DFT results

When Al2HfO5 (space group Cmcm) is calculated with r2SCAN meta-GGA, the calculated hydrostatic deformation potential of the lowest direct gap (dE/d ln V) is -3.99 eV and the bulk modulus (K) is 175 GPa.

We ran r²SCAN+U on ZnMnSi4O10 (space group P4/ncc) and found that its calculated hydrostatic deformation potential of the lowest direct gap (dE/d ln V) is 1.69 eV, its relative change in magnetic moment per unit volumetric strain, (dM/M)/(dV/V) is 0.01 and its bulk modulus (K) is 114 GPa.

When C16H10Cu3N7S3 (space group P1) is calculated with r²SCAN+rVV10, the calculated hydrostatic deformation potential of the lowest direct gap (dE/d ln V) is -0.40 eV and the bulk modulus (K) is 14.4 GPa.

When KSmGeSe4 (space group P21) is calculated with r²SCAN+rVV10 (remark: 4f levels left out), the calculated hydrostatic deformation potential of the lowest direct gap (dE/d ln V) is 0.66 eV and the bulk modulus (K) is 24.7 GPa.

We ran r²SCAN+rVV10 on GaSb3Se6 (space group Cmc21) and found that its calculated hydrostatic deformation potential of the lowest direct gap (dE/d ln V) is 1.32 eV and its bulk modulus (K) is 18.6 GPa.

When Li2TaO3 (space group Fddd) is calculated with r2SCAN meta-GGA, the calculated hydrostatic deformation potential of the lowest direct gap (dE/d ln V) is 2.87 eV and the bulk modulus (K) is 119 GPa.

We ran r2SCAN meta-GGA on Rb2LaNb2O7Cl (space group P4/mmm) and found that its calculated hydrostatic deformation potential of the lowest direct gap (dE/d ln V) is 1.51 eV and its bulk modulus (K) is 57.6 GPa.

When PtSeS (space group R-3m) is calculated with r²SCAN+rVV10, the calculated hydrostatic deformation potential of the lowest direct gap (dE/d ln V) is 3.44 eV and the bulk modulus (K) is 27.3 GPa.

When ZrW2O8 (space group Pmn21) is calculated with r2SCAN meta-GGA, the calculated hydrostatic deformation potential of the lowest direct gap (dE/d ln V) is -0.17 eV and the bulk modulus (K) is 74.2 GPa. Experimentally, ZrW2O8 (cubic, P213) has a bulk modulus of 72.5 GPa.

When Ag2TiF6 (space group P-31m) is calculated with r2SCAN meta-GGA, the calculated hydrostatic deformation potential of the lowest direct gap (dE/d ln V) is 2.59 eV and the bulk modulus (K) is 63.0 GPa.

When Ca2MnInO5 (space group P21) is calculated with r²SCAN+U, the calculated hydrostatic deformation potential of the lowest direct gap (dE/d ln V) is -0.74 eV, the relative change in magnetic moment per unit volumetric strain, (dM/M)/(dV/V) is -0.01 and the bulk modulus (K) is 89.2 GPa.

When Li2NiW2O8 (space group P-1) is calculated with r²SCAN+U, the calculated hydrostatic deformation potential of the lowest direct gap (dE/d ln V) is 0.49 eV, the relative change in magnetic moment per unit volumetric strain, (dM/M)/(dV/V) is 0.02 and the bulk modulus (K) is 125 GPa.

When LaCuSnTeSe2 (space group Cmcm) is calculated with r²SCAN+rVV10, the calculated hydrostatic deformation potential of the lowest direct gap (dE/d ln V) is -1.60 eV and the bulk modulus (K) is 40.4 GPa.

We ran r2SCAN meta-GGA on Ag5Bi2F12 (space group C2/m) and found that its calculated hydrostatic deformation potential of the lowest direct gap (dE/d ln V) is 1.14 eV, its relative change in magnetic moment per unit volumetric strain, (dM/M)/(dV/V) is 0.01 and its bulk modulus (K) is 56.1 GPa.

When perite PbBiO2Cl is calculated with r2SCAN meta-GGA, the calculated hydrostatic deformation potential of the lowest direct gap (dE/d ln V) is 2.48 eV and the bulk modulus (K) is 48.3 GPa. Experimentally, PbBiO2Cl (tetragonal Sillen X, I4/mmm) has a bulk modulus of 56 GPa (powder, 300 K, high-pressure synchrotron XRD).

We ran r2SCAN meta-GGA on GaAl2N3 (space group Cc) and found that its calculated hydrostatic deformation potential of the lowest direct gap (dE/d ln V) is -8.22 eV and its bulk modulus (K) is 206 GPa.

We ran r2SCAN meta-GGA on Sr2YBiCu2O7 (space group Ima2) and found that its calculated hydrostatic deformation potential of the lowest direct gap (dE/d ln V) is -1.69 eV, its relative change in magnetic moment per unit volumetric strain, (dM/M)/(dV/V) is 0.36 and its bulk modulus (K) is 111 GPa.

We ran r2SCAN meta-GGA on Al5As3Se3 (space group Pmm2) and found that its calculated hydrostatic deformation potential of the lowest direct gap (dE/d ln V) is 2.33 eV and its bulk modulus (K) is 52.3 GPa.

When ZrTaO4 (space group I41md) is calculated with r2SCAN meta-GGA, the calculated hydrostatic deformation potential of the lowest direct gap (dE/d ln V) is 2.47 eV, the relative change in magnetic moment per unit volumetric strain, (dM/M)/(dV/V) is 0.36 and the bulk modulus (K) is 224 GPa.

We ran r2SCAN meta-GGA on SrTeO3 (space group C2) and found that its calculated hydrostatic deformation potential of the lowest direct gap (dE/d ln V) is 0.45 eV and its bulk modulus (K) is 36.2 GPa.

When W3Se4S2 (space group P-6m2) is calculated with r²SCAN+rVV10, the calculated hydrostatic deformation potential of the lowest direct gap (dE/d ln V) is -1.36 eV and the bulk modulus (K) is 35.9 GPa.

We ran r²SCAN+rVV10 on Sn4OS3 (space group Pmn21) and found that its calculated hydrostatic deformation potential of the lowest direct gap (dE/d ln V) is 1.57 eV and its bulk modulus (K) is 22.0 GPa.

When Sr2Zn2AsP2 (space group C2/m) is calculated with r2SCAN meta-GGA, the calculated hydrostatic deformation potential of the lowest direct gap (dE/d ln V) is 0.12 eV and the bulk modulus (K) is 59.1 GPa.

When AgGaCr4S8 (space group F-43m) is calculated with r2SCAN meta-GGA, the calculated hydrostatic deformation potential of the lowest direct gap (dE/d ln V) is 0.83 eV, the relative change in magnetic moment per unit volumetric strain, (dM/M)/(dV/V) is 0.41 and the bulk modulus (K) is 90.9 GPa.